DFT results

compound & case & method & theoretical band gap [eV] & measured \\
\hline
double perovskite TaYSr$_{2}$O$_{6}$ & external pressure of 12 GPa & HSE & 5.60 & TaYSr2O6 (P21/c) at ambient pressure: band gap = 4.7 eV (powder, diffuse reflectance) \\